Computed values

Task: estimate the r²SCANh result for ZrLaN2Cl (P3m1).
Answer: average volume per atom 18.8 Å³/atom

Q: What does r²SCAN+D4 give for PH2F3 (Cm)?
A: The average volume per atom is 12.2 Å³/atom.

Q: What does r2SCAN give for sodium beryllium phosphate (I-4)?
A: The average volume per atom is 11.1 Å³/atom.
Measurements on NaBePO4 (P21/c) find a volume of 10.65 Å³/atom (diffraction).

Q: What does optB86b-vdW give for Ir4SnTe7 (R3)?
A: The average volume per atom is 22.8 Å³/atom.

Q: What does r2SCAN give for LaInO3 (Cmcm)?
A: The average volume per atom is 13.8 Å³/atom.
In the lab, LaInO3 (Pnma) shows a volume of 13.97 Å³/atom (295 K, diffraction).

Q: What does HSE06 give for Sc2CdTl2Te5 (P3m1)?
A: The average volume per atom is 32.6 Å³/atom.

Q: What does r²SCAN+U give for TiCrNa2O4 (C2/m)?
A: The average volume per atom is 10.6 Å³/atom.

Task: estimate the r2SCAN result for CoLa8O (P-3m1).
Answer: average volume per atom 32.4 Å³/atom